Simulation summary

Q: What does r²SCAN give for Ta2Zn3Al14Si (C2/m, no. 12)?
A: The ΔE vs. competing phases is 123 meV per atom and the DOS at E_F is 0.36 per eV per atom.

Q: What does r²SCAN give for Lu10Bi2Pt2Sn7Ge3O42 (P-3m1)?
A: The magnetic moment per atom is 0.0 μB/atom.

Task: estimate the HSE06 result for CsBaCdGaTe4 (C2/c, no. 15).
Answer: cell volume per atom 39 A^3/atom

Task: estimate the r²SCAN result for HfTiBe2Si2 (P-3m1).
Answer: resistivity ρ at 300 K 16 uOhm cm

Task: estimate the HSE06 result for SrTeO3 (C2/c, no. 15).
Answer: cell volume per atom 19 A^3/atom
Experimentally, SrTeO3 (C2) has a volume of 17.89 Å³/atom (295 K, diffraction).

Q: What does r²SCAN give for Nd2MgSnO6 (P21/c, no. 14)?
A: The high-frequency dielectric constant ε_∞ (r2SCAN) is 4.11.

Task: estimate the r²SCAN+rVV10 result for LiBeAl3(NO2)F13 (R3m, no. 160).
Answer: magnetic moment per atom 0.0 μB/atom

Task: estimate the r²SCAN result for Ti2O3 (Immm, no. 71).
Answer: cell volume per atom 11 A^3/atom
In experiments on Ti2O3 (R-3c), the volume is 10.53 Å³/atom (diffraction).

Task: estimate the Eliashberg theory (on r²SCAN's linear response, with PBEsol's spin-orbit correction) result for TlSn2AsTe2 (P-3m1) (spin-orbit: if heavy).
Answer: superconducting transition temperature from isotropic Eliashberg theory 4.5 K, T_c (anisotropic Eliashberg, r2SCAN, any SOC correction included) 4.5 K, λ 0.90, logarithmic moment ω_log of the Eliashberg spectral function at the r2SCAN level, after any spin-orbit correction 8.3 meV, Sommerfeld coefficient γ (r2SCAN, SOC-corrected where applicable) 11.32 mJ/(mol K²) and clean-limit London penetration depth (r2SCAN, with any spin-orbit correction) 85 nm

Task: estimate the r²SCAN result for a (10-12)-oriented surface of HfZr (P-6m2, no. 187).
Answer: surface formation energy 2.0 J/m2

Task: estimate the vdW-DF-cx result for Zn2GaAl2 (I4/mmm, no. 139).
Answer: ρ 5.33 g/cm3, ΔE vs. competing phases 27 meV per atom and DOS at E_F 0.32 per eV per atom

Q: What does Boltzmann equation in r²SCAN give for VO (P63/mmc, no. 194) (temperature: 300, grain: 2)?
A: The mean phonon Γ/ω at 300 K (r2SCAN BTE) is 0.76 % and the off-diagonal share of the lattice thermal conductivity at 300 K from r2SCAN Boltzmann transport is 0.22 %.

Task: estimate the r²SCAN result for a (001)-oriented surface of Ti5VC4 (C2/m, no. 12).
Answer: surface formation energy 2.3 J/m2

Task: estimate the the bands' velocities (r²SCAN, with PBEsol's spin-orbit correction) result for WP (P63/mmc).
Answer: plasma energy ħω_p calculated with r2SCAN, including any SOC shift 5.95 eV

Q: What does r²SCAN give for BaOs4Si4 (I4/m)?
A: The heat of formation is -0.5 eV per atom.

Q: What does r²SCAN give for Cu7Ge (Pmn21, no. 31)?
A: The shear modulus G is 52 GPa and the Young's modulus is 140 GPa.